First-principles data

GW (G0W0 from PBE) run on fluorite cadmium fluoride finished: calculated band gap = 5.47 eV [experimental value: band gap 7.8 eV (an indirect gap, at an unstated temperature)]
DFT (PBEsol) run on W2CoB2 in Immm, #71 finished: calculated band gap = 0.00 eV
DFT (PBEsol) run on alpha-aluminum hydride finished: calculated band gap = 2.42 eV [experimental value: optical gap 3.72 eV (powder, UV-vis diffuse reflectance absorption edge)]
PW91 run on Li2F in P-3m1, #164 finished: calculated band gap = 0.00 eV
GW (G0W0 from PBE) run on zinc-blende BP in F-43m finished: calculated band gap = 1.94 eV [experimental value: band gap 2.1 eV]
HSEsol run on Rb2IBr in P4/mmm, #123 finished: calculated band gap = 4.98 eV
PBE0 run on B1 lead selenide, -1% (111) biaxial strain finished: calculated band gap = 1.16 eV [experimental value: unstrained PbSe (cubic, Fm-3m): band gap 0.28 eV (298 K)]
vdW-DF-cx run on A15 Ta3Sn finished: calculated band gap = 0.00 eV [experimental value: band gap 0 eV (A15, a metal, no gap)]
DFT (PBE) run on Cs2HgO2 in I4/mmm, #139 finished: calculated band gap = 2.14 eV
HSE06@PBE run on CaCN2 in R-3m, at 4 GPa finished: calculated band gap = 5.01 eV
DFT (LDA) run on löllingite (iron diarsenide), 5 GPa finished: calculated band gap = 0.23 eV [experimental value: FeAs2 (marcasite/loellingite type, Pnnm) at ambient pressure: band gap 0.22 eV (thermal gap, from slope Eg/2kT, intrinsic above 170 K, resistivity vs temperature)]
DFT (PBEsol) run on CsO3Br in R3m, #160 finished: calculated band gap = 3.92 eV
HSE06@PBE run on AlB2N2P in I-4m2, #119, -1.2% axial strain in the [100] direction finished: calculated band gap = 1.81 eV
hybrid DFT (HSE06) run on zinc-blende GaP in F-43m finished: calculated band gap = 2.28 eV [experimental value: band gap 2.2 eV (surface-barrier photoresponse)]
DFT (PBEsol) run on hafnium disulfide (HfS2) in P21/c, #14 finished: calculated band gap = 0.67 eV [experimental value: HfS2 (P-3m1): band gap 1.96 eV (n-type)]
HSE06@PBE run on B4 magnesium oxide finished: calculated band gap = 5.06 eV [experimental value: MgO (rock-salt, Fm-3m): band gap 7.8 eV (approximate)]